Calculations on AgSbS₂ (space group C2/c, no. 15) with HSE06 hybrid DFT yield a theoretical min. direct gap of 1.04 eV. Measurements on AgSbS2 (miargyrite, monoclinic, Cc) find a band gap of 1.72 eV (powder, diffuse reflectance spectroscopy). Calculations on HgGaF₄ (space group P-1, no. 2) with HSE06 hybrid DFT yield a theoretical min. direct gap of 3.40 eV and a theoretical band gap with SOC of 3.39 eV. Calculations on Bi₂SeS₂ (space group R-3m, no. 166) with HSE06 hybrid DFT yield a theoretical min. direct gap of 1.35 eV. With r2SCAN meta-GGA, we obtain for IrPS (space group Pmn2₁, no. 31) a theoretical min. direct gap of 1.83 eV and a theoretical band gap with SOC of 1.38 eV.